hexagonal BeSe [#194], pressurized to 4 GPa by GFN1-xTB (tight binding) → cell volume per atom 14.6 Å^3/atom
cubic ZrIr7 [#225] by GFN1-xTB (tight binding) → cell volume per atom 16.4 Å^3/atom
Bi-IV, -2.25% isotropic strain within the (010) plane by PBEsol → cell volume per atom 30.2 Å^3/atom; vs experimental value: unstrained Bi (R-3m): volume = 35.38 Å³/atom (diffraction)
monoclinic NbTa3C2 [#12] by PBEsol → cell volume per atom 13.7 Å^3/atom
rosiaite-type NiSb2O6 by r2SCAN → cell volume per atom 11.4 Å^3/atom
cubic MnPdNi4 [#216], moments aligned in the same direction by PBEsol → cell volume per atom 11.7 Å^3/atom
N [P-1], +0.75% uniaxial strain along [010] by rev-vdW-DF2 → cell volume per atom 20.4 Å^3/atom
AlTaNb2W4 [C2/m] by r2SCAN → cell volume per atom 16.5 Å^3/atom
orthorhombic La4Au3Pb [#25] by r2SCAN → cell volume per atom 29.4 Å^3/atom
trigonal Ti3PO2 [#164] by HISS → cell volume per atom 11.2 Å^3/atom
hexagonal Ti4Al3 [#191], uniaxially strained by -1% along [11-20] by EAM (force field) → cell volume per atom 16.7 Å^3/atom
tetragonal LaCuAuSn2 [#119] by vdW-DF-cx → cell volume per atom 23.1 Å^3/atom
hexagonal Sc5Ni [#194] by PBEsol → cell volume per atom 21.3 Å^3/atom
rhombohedral Si4CSn3 [#160], pressurized to 2 GPa by SevenNet-0 (machine-learned potential) → cell volume per atom 22.1 Å^3/atom
trigonal NbTiMoS6 [#156] by HSE06+D3(BJ) → cell volume per atom 17.4 Å^3/atom
tetragonal Ta3Ti3In2 [#107] by PBEsol → cell volume per atom 17.9 Å^3/atom